Simulation summary

* Mn3Al4 (Immm, no. 71): r2SCAN meta-GGA average volume per atom 14.4 Å³ per atom
* SiP (C2/m, no. 12): HSE06 hybrid DFT average volume per atom 23.6 Å³ per atom [expt.: SiP (Cmc21): volume = 20.64 Å³/atom (293 K, diffraction)]
* LuGeSe3 (P2_1/c, no. 14): r2SCAN+D4 average volume per atom 22.3 Å³ per atom
* Mg24PN15 (R-3, no. 148): r2SCANh average volume per atom 12.6 Å³ per atom